DFT results

Compound  Symmetry  Case  Functional  Remark  Result  experimental value
Cs3K2AgSb2  R-3m, no. 166  Cd substituting for Ag, 1 in 4  HSE06 hybrid DFT  -  calculated maximum gap around the Fermi energy 1.137 eV; maximum atom-resolved spin moment 0.031 μ_B  -
VAl12  Im-3  (001) surface, 3.8 Å film  PBEsol+DMFT  -  largest long-lived d-shell local moment in the paramagnetic state 2.921 μ_B; max. instantaneous d moment 3.224 μ_B  -
V4C2Si  Cmcm  -  SG4  -  DOS within ~0.4 eV of EF 0.603 states/eV per atom  -
Ba2MgAl2As4  C2/m, no. 12  -  r²SCAN+rVV10  -  electron band mass 0.32 m_e  -
AsP  C2/m, no. 12  free-standing 2D crystal, 2 layers  HSE06+D3(BJ)  -  calculated min. direct gap 1.569 eV  bulk AsP (alloy, Cmce): band gap = 0.23 eV (FTIR absorption)
In7NP3As3  Imm2  neutral As-on-P antisite (site 1 of 3), 28-atom cell  HSE06 hybrid DFT  -  calculated maximum gap around the Fermi energy 0.502 eV; calculated ε(lowest unoccupied) − ε(highest occupied) 0.502 eV  -
ZrIrCoZn  F-43m, no. 216  -  GGA-PBEsol  -  minimum optical phonon frequency ω_min at the Γ point (imaginary modes negative) 168.0 cm-1  -
RhNi3Ag2  P1, no. 1  -  r2SCAN meta-GGA  doubtful: the cells may differ in a second way, such as a distortion that only some of them made, so their differences needn't come from the stated change  net magnetic moment μ 0.47 μB per atom  -
Y2IrSi2 (100)  P4/mbm, no. 127  12.9 Å film  SCAN+rVV10  doubtful: it includes the strain energy of another functional's geometry  surface energy σ 1.77 J/m^2  -
Sc3TiIr4 (110)  P4/mmm, no. 123  4.4 Å film  PET-MAD-S 1.6 (machine-learned potential)  -  surface energy σ 2.02 J/m^2  -
Ga4NPAs2 (100)  I-42m, no. 121  10.6 Å film  HSE06 hybrid DFT  -  EA 4.13 eV  -
RhSbSe4  C2/m, no. 12  -  r²SCAN+D3(BJ)  -  formation energy from the elements -0.41 eV per atom  -